DFT results

Calculations on tetragonal Pb2ZrHfO6 (P4mm) with DFT-PBE yield an atomic volume of 14.8 A^3/atom.
With MACE-MPA-0 (machine-learned potential), we obtain for Na2LaNdO4 (I-4m2) (+3% uniaxial strain along [110]) an atomic volume of 16.3 A^3/atom.
With PET-MAD-S 1.6 (machine-learned potential), we obtain for Pb3SiS (P3m1) (at 2 GPa) an atomic volume of 27.7 A^3/atom.
With DFT (r2SCAN), we obtain for TaW (Cmmm) (-3% uniaxial strain along [010]) an atomic volume of 16.7 A^3/atom.
Calculations on tetragonal HfZrTi2O8 (P-4m2) with DFT (r2SCAN) yield an atomic volume of 12.8 A^3/atom.
Calculations on tetragonal Ba3TaTi2O9 (P4/mmm) (+2% [110] uniaxial strain) with DFT-PBE yield an atomic volume of 13.7 A^3/atom.
Calculations on VNbCo6 (P4/mmm) with DFT (LDA) yield an atomic volume of 10.7 A^3/atom.
Calculations on W3Mo5N8 (Pm) with DFT (LDA) yield an atomic volume of 9.7 A^3/atom.
With DFT-PBEsol, we obtain for fergusonite LaNbO4 (C2/c) ((001) in-plane biaxial strain of -1.5%) an atomic volume of 13.3 A^3/atom. In experiments on unstrained LaNbO4 (C2/c), the volume is 13.95 Å³/atom (diffraction).
Calculations on B1 ZrN with DFT-PBE yield an atomic volume of 12.0 A^3/atom. Measurements on it find a volume of 11.99 Å³/atom (diffraction).
With DFT (r2SCAN), we obtain for Ta2Nb2CN3 (Cm) an atomic volume of 10.9 A^3/atom.
With DFT (r2SCAN), we obtain for Mg2SnSiO6 (R3) (+1.2% uniaxial strain along [0001]) an atomic volume of 10.0 A^3/atom.
With DFT-PBEsol, we obtain for stishovite (SiO2) (P42/mnm) (-1.2% uniaxial strain along [110]) an atomic volume of 7.8 A^3/atom. Experimentally, unstrained SiO2 (P42/mnm) has a volume of 7.75 Å³/atom (diffraction).
Calculations on zinc-blende AlP (F-43m) (+2.4% [110] uniaxial strain) with GFN1-xTB (tight binding) yield an atomic volume of 21.7 A^3/atom.
Calculations on Pb4Te3Se (Pm-3m) with PET-MAD-S 1.6 (machine-learned potential) yield an atomic volume of 33.9 A^3/atom.
With SevenNet-0 (machine-learned potential), we obtain for InP ((001) in-plane biaxial strain of -4.5%) an atomic volume of 25.1 A^3/atom. As measured, unstrained InP (F-43m) has a volume of 25.27 Å³/atom (diffraction).
With PBE+D3(BJ), we obtain for trigonal WMo3S3Se5 (P3m1) an atomic volume of 18.8 A^3/atom.
Calculations on orthorhombic TaV2NbSi4 (Pmmm) with PET-OMat-S (machine-learned potential) yield an atomic volume of 14.5 A^3/atom.
Calculations on rhombohedral HfTi2V2N5 (R-3m) (+1.6% [0001] uniaxial strain) with GFN1-xTB (tight binding) (remark: doubtful: it relaxed to a cell whose proportions differ from the given one's by over 8%) yield an atomic volume of 8.7 A^3/atom.
With PBE+U, we obtain for monoclinic Sm2NiRuO6 (P2_1/c) an atomic volume of 12.0 A^3/atom.
With DFT-PBE, we obtain for cubic In (Pm-3m) an atomic volume of 29.2 A^3/atom. In experiments on In (I4/mmm), the volume is 26.14 Å³/atom (diffraction).
Calculations on tetragonal GeScInSe4 (I-4m2) with DFT-PBEsol yield an atomic volume of 23.4 A^3/atom.
With PET-OMat-S (machine-learned potential), we obtain for orthorhombic Ta3CN2 (Amm2) (+0.8% [100] uniaxial strain) an atomic volume of 11.8 A^3/atom.
With DFT-PBEsol, we obtain for tetragonal Ag2Cu2Al (I4mm) ((001) in-plane biaxial strain of -2.4%) an atomic volume of 14.1 A^3/atom.